DFT results

compound; symmetry; case; method; remark; result; expt.
InAlAsSb; Pm; -; SevenNet-0 (machine-learned potential); -; average volume per atom 29.6 A^3/atom; -
SnSi7C8; P3m1; biaxial ε∥ = -2.4%, (0001) plane; PET-MAD-S 1.6 (machine-learned potential); -; "energy relative to the unstrained structure 21.06 meV/atom; mean in-plane normal stress in the tension-positive convention -13.26 GPa"; -
strontium aluminum niobium oxide Sr2AlNbO6; P4/mmm; -; r2SCAN+rVV10; doubtful; mh* (harmonic average over directions) 1.270 m₀; -
beta-Y2Si2O7; C2/m; biaxial ε∥ = -1.6%, (100) plane; PBE; -; "longest Y–X distance (X = first-shell neighbor) 2.320 Å; relative change in the (100) interplanar spacing 1.325 %"; -
indium gallium aluminum phosphide InGaAlP3; C222; -; LDA; -; calculated Eg 1.36 eV; -
lithium silver aluminum oxide Li2AgAl3O6; C2/m; -; PBE; -; mean distance between the silver site and the 2 closest atoms 2.391 Å; -
scandium oxide Sc2O3; R-3c; -3% strain along the [1-100] axis, no transverse cell relaxation; rev-vdW-DF2; -; "energy relative to the unstrained structure 11.07 meV/atom; uniaxial stress σ (positive in tension) -10.29 GPa"; -
bcc Co; -; -; PBE; -; "density of electronic states g(E) within roughly 0.2 eV on either side of the Fermi level 1.476 states/eV per atom; ⟨vF⟩ 3.271 10⁵ m/s; spin polarization near EF -79.83 %; maximum local spin moment 1.812 μB"; Co (Im-3m): ordered moment = 1.7 μB (film, for Co)
indium copper oxide InCuO; C2/c; under 2.5 GPa pressure; r²SCAN; doubtful: the average over energy may be far from the value at the Fermi level itself, and can even change the other way; density of electronic states g(E) within roughly 0.4 eV on either side of the Fermi level 0.179 states/eV per atom; -
InAlNSb; P3m1; -; PBE; -; lowest zone-center optical phonon frequency (negative if imaginary) 61.57 cm-1; -
CuAu-ordered Ga2PAs; -; -; PBE+SOC; -; calculated min. direct gap 0.785 eV; GaP0.5As0.5 (alloy, F-43m): smallest direct gap = 2.04 eV (polycrystal, 1e+17 carriers per cm³, 300 K, electroreflectance)
BBiO4; I-4; -; PBEsol; -; "Voigt–Reuss–Hill shear modulus 11.78 GPa; Young's modulus (Voigt–Reuss–Hill average) 30.97 GPa; C11 64.01 GPa; C12 7.41 GPa; C13 22.97 GPa"; -